Calculated properties

* indium monosulfide in Pnnm, No. 58: optB88-vdW volume 24.6 Å³ per atom [experiment: volume 23.29 Å³/atom (diffraction)]
* MoCu$_{2}$Al in P2/m, No. 10, in the unit cell of TiCu$_{2}$Al: DFT (r2SCAN) mean distance to the nearest neighbour 2.607 Å, mean distance from the Mo site to its 12 nearest neighbours 2.705 Å
* Hf$_{4}$PtPd in P4/mmm, No. 123, +2.4% [001] uniaxial strain, lateral dimensions fixed: hybrid DFT (HSE06) (remark: doubtful) energy relative to the unstrained cell 5.867 meV/atom
* Pt$_{2}$Au in Fmmm, No. 69: MACE-MPA-0 (machine-learned potential) volume 16.5 Å³ per atom
* Sn$_{3}$NO$_{4}$F$_{3}$ in R3, No. 146: DFT-LDA (remark: doubtful: it includes the strain energy of another functional's geometry) energy of formation -1.55 eV per atom
* YLu2F3Br6 in C2/m: rev-vdW-DF2 volume 27.7 Å³ per atom
* Li$_{2}$AcAlSe$_{3}$S in Cm, No. 8: DFT (PBEsol) volume 22.4 Å³ per atom
* NaTlFe2S4 in C2: hybrid DFT (HSE06) theoretical band gap 1.95 eV
* NaSrP in P$\bar{6}$2m, No. 189: DFT (PBEsol) hole mass (harmonic mean over directions) 0.296 m_e, shear modulus (Hill average) 30.57 GPa, Young's modulus (Hill average) 73.32 GPa, elastic constant C11 75.68 GPa, elastic constant C12 19.91 GPa
* Cd$_{2}$HgSSe$_{2}$ in P3m1, No. 156: PBEsol+D3(BJ) energy of formation -0.42 eV per atom
* La$_{10}$CuAu in I4/mmm, No. 139: PET-OMat-S (machine-learned potential) energy of formation -0.15 eV per atom
* wurtzite BAs in P63mc: DFT (PBEsol) highest zone-centre vibration of the computed cell 711.2 cm⁻¹
* InGa2Sb3 in C222: DFT (PBEsol) bulk modulus 48 GPa
* Sb$_{3}$O$_{4}$Br in P4/mmm, No. 123: DFT (PBEsol) hole mass (harmonic mean over directions) 1.311 m_e, shear modulus (Hill average) 42.05 GPa, Young's modulus (Hill average) 106.6 GPa, elastic constant C11 163.8 GPa, elastic constant C12 97.54 GPa
* In$_{5}$P$_{2}$As$_{3}$ in Cm, No. 8: DFT (r2SCAN) energy of formation -0.38 eV per atom
* SrCaRu$_{2}$Ge$_{2}$ in P4mm, No. 99: LAK density of states within about 0.2 eV of the Fermi level 0.307 states/eV per atom